Calculated properties

* InGeO₃ (P-31m), (10-10) surface plane, slab thickness = 13.9 Å: HSE06 calculated band gap 2.53 eV
* Ti3Ni2 (P4/mmm), (110) surface, 4.2 Å film: r²SCAN+rVV10 calculated band gap 0.00 eV
* C54 RuAl₂, (010) surface plane, slab thickness = 8.0 Å: HSE06 calculated band gap 0.00 eV; vs measured: bulk RuAl2 (Fddd): band gap 0.3 eV (polycrystal, 95% dense, Arrhenius fit of resistivity above 500 K)
* Ga₂Al₆P₆BiSb (Cm): PBEsol calculated band gap 0.00 eV
* Y₂Pt₂In (P4/mbm), (100) surface plane, slab thickness = 7.7 Å: r²SCAN calculated band gap 0.00 eV
* TiNb₂Si₃Ge₃ (C2): optB86b-vdW calculated band gap 0.00 eV
* Pt3Zn2, (0001) film, about 11 Å thick ({111} on the underlying cubic axes), with Rh for the outermost Pt: sX-LDA calculated band gap 0.00 eV
* InGa₂BNP₃ (P1): HSE06 calculated band gap 1.17 eV
* ScZr₅Rh₆ (Cmmm), (010) surface plane, slab thickness = 13.8 Å: HSEsol calculated band gap 0.00 eV
* Ca4FeNi2C5 (C2/m): MGGAC (remark: not the ground state) calculated band gap 0.00 eV
* CaYAl2Si2 (C2/m): HSE06 calculated band gap 0.00 eV
* Au₄Ag₇Sb (C2/m), (110) surface plane, slab thickness = 11.2 Å: HSE06 calculated band gap 0.00 eV
* Nb3Cr (Fm-3m): LDA calculated band gap 0.00 eV
* ScZrSe, (101) film, ~10 Å thick, indexed on the ordered crystal's axes: MS-B86bl calculated band gap 0.00 eV
* TaTiV₃Cu (R3m): SG4 calculated band gap 0.00 eV
* Sc4Ge2O (I4/mmm), (100) surface, 6.2 Å film: LDA calculated band gap 0.00 eV
* SrPtPdO₆ (P312), (11-20) surface plane, slab thickness = 7.8 Å: mBEEF calculated band gap 0.00 eV
* CoPtSe4 (C2/m), sheet, 1 layer: rev-vdW-DF2 calculated band gap 0.00 eV
* Ni₃Cu₂ (R-3m): optB88-vdW calculated band gap 0.00 eV
* CaPd₂Sn, (001) film, slab thickness of about 11 Å, indexed in the ordered cell, Ca atoms nearest the surface replaced with Cd: HSE06 calculated band gap 0.00 eV
* CoCu (R-3m), (10-11) surface plane, slab thickness = 6.4 Å: HSE06 calculated band gap 0.00 eV
* NaLiV2Se3S (C2/m): GW (G0W0 from r²SCAN) calculated band gap 0.65 eV
* Zr₈C₃N₂ (C2/m), (110) surface plane, slab thickness = 5.6 Å: HISS calculated band gap 0.00 eV
* Y2LuNi3In3 (Amm2): r²SCAN calculated band gap 0.00 eV